Simulation summary

crystal & space group & case & experiment & functional & result \\
\hline
KZnSb & P6$_3$/mmc, #194 & - & volume 31.24 Å³/atom (diffraction) & r2SCAN+rVV10 & V/N 30.4 Å³ per atom \\
Sb$_4$AsSe$_7$ & P$\bar{3}$m1, #164 & - & - & rev-vdW-DF2 & formation energy from the elements -0.18 eV atom⁻¹ \\
LiCuO & I4/mmm, #139 & temperature: 300, mass of: Li, mass: 23.0 & - & Boltzmann equation in r2SCAN, with Li's mass set to 23 & off-diagonal share of the phonon thermal conductivity at 300 K from r2SCAN Boltzmann transport with one atomic species assigned a different mass 4.60 %; relative weight of four-phonon processes in the scattering of heat-conducting phonons at 300 K after changing the mass of one atomic species (r2SCAN Boltzmann transport) 14.5 %; mean free path Λ$_{50}$ at which the normalized cumulative κ$_{lat}$ reaches 0.5 (r²SCAN BTE, one element's mass modified, T = 300 K) 32.2 nm; κ$_{ph}$,a (300 K, r2SCAN BTE, modified mass for one atomic species) 6.11 W/(m K); b-direction κ$_{ph}$ at 300 K from the Peierls–Boltzmann equation at the r²SCAN level, with one element assigned a different atomic mass 6.11 W/(m K); phonon thermal conductivity in the c direction at 300 K from the BTE with r2SCAN force constants and one element assigned a different mass 6.25 W/(m K) \\
Hf2InN & P63/mmc & - & - & HSE06 & magnetization M 0.00 μB per atom \\
Zn3Al2S6 & Cm & - & - & r2SCAN with the gap of HSE06, with independent particles & max. principal RI (λ = 1550 nm) 2.23 \\
Pb$_2$Se$_3$(01$\bar{1}$2) slab & P$\bar{3}$m1, #164 & - & - & r2SCAN+rVV10 & work function φ 4.82 eV \\
LiGaSi2O6 & C2/c & neutral O vacancy & - & r2SCAN+rVV10 with the RPA's correction & RPA-corrected vacancy formation energy of the most electronegative element 5.44 eV \\
Th$_2$Ga$_4$Al$_3$ & Cmce, #64 & - & - & r2SCAN & formation energy from the elements -0.47 eV atom⁻¹ \\
orthorhombic SrZrO$_3$ & Pnma, #62 & - & formation enthalpy -1767.3 kJ/mol (298 K) & PBE0 & formation energy from the elements -3.44 eV atom⁻¹ \\
LaRu$_2$C$_2$ & Fddd, #70 & - & - & r2SCAN & magnetization M 0.00 μB per atom \\
ordered BeGe$_{0.5}$Si$_{0.5}$P$_2$ & I$\bar{4}$, #82 & - & - & HSE06 & theoretical lowest direct bandgap 1.91 eV \\
TaW$_2$ & Fmmm, #69 & - & - & r2SCAN+rVV10 & V/N 16.3 Å³ per atom \\
Cu2FeO2(BO3) & P21/c & - & - & harmonic phonons (r2SCAN+U, with PBEsol+U's Born charges) & lowest optical phonon frequency at Γ from r2SCAN+U (negative if imaginary) 55 cm^-1; average vibrational frequency from r2SCAN with a Hubbard U correction 440 cm^-1; zero-point energy (r2SCAN+U) 81.9 meV per atom; maximum phonon frequency (r2SCAN+U) 1356 cm^-1; r2SCAN+U rms vibrational amplitude of Cu per Cartesian direction at 0 K 0.0404 Å; ⟨F⟩_Cu (r2SCAN+U) 209.9 N/m \\
Y$_4$MnTe$_7$ & Cm, #8 & - & - & r2SCAN & highest magnetic moment on any atom 4.46 Bohr magnetons; magnetisation μ$_{0M}$ 0.00 T; energy of the lowest non-ferromagnetic order relative to the ferromagnetic state -3 meV per magnetic atom \\
Sc2SnSb & Cmcm & - & - & r2SCAN & lowest plasma frequency ω$_p$ along any direction 1.83 eV; maximum directional plasma frequency ω$_p$,max 3.41 eV; a-axis plasma energy ħω_p 1.83 eV; plasma frequency along the b axis 2.22 eV; ω$_p$,c 3.41 eV; Fermi velocity (RMS average) 4.09 10⁵ m/s \\
full-Heusler Co$_2$MnAl & - & - & saturation magnetisation 0.988 T (bulk) & r2SCAN & highest magnetic moment on any atom 2.85 Bohr magnetons; magnetisation μ$_{0M}$ 1.06 T; absolute DOS spin polarization at E$_F$ 39 %; energy of the lowest non-ferromagnetic order relative to the ferromagnetic state 40 meV per magnetic atom \\